DFT results

SnC (tin carbide) [P3m1] was studied in rVV10, where its volume equals 17.5 Å3/atom.

Within LAK, delta-AuSn is found to have a volume of 25.0 Å3/atom. Experiment gives it a volume of 22.35 Å³/atom (diffraction).

Within MACE-MPA-0 (machine-learned potential), TiNbO4 [I-4m2] (ε_[001] = +3%, uniaxial) is found to have a volume of 12.7 Å3/atom.

Mg3Zn2O5 [C2/m] (-1.5% uniaxial strain along [001]) was studied in PBEsol, where its volume equals 9.4 Å3/atom.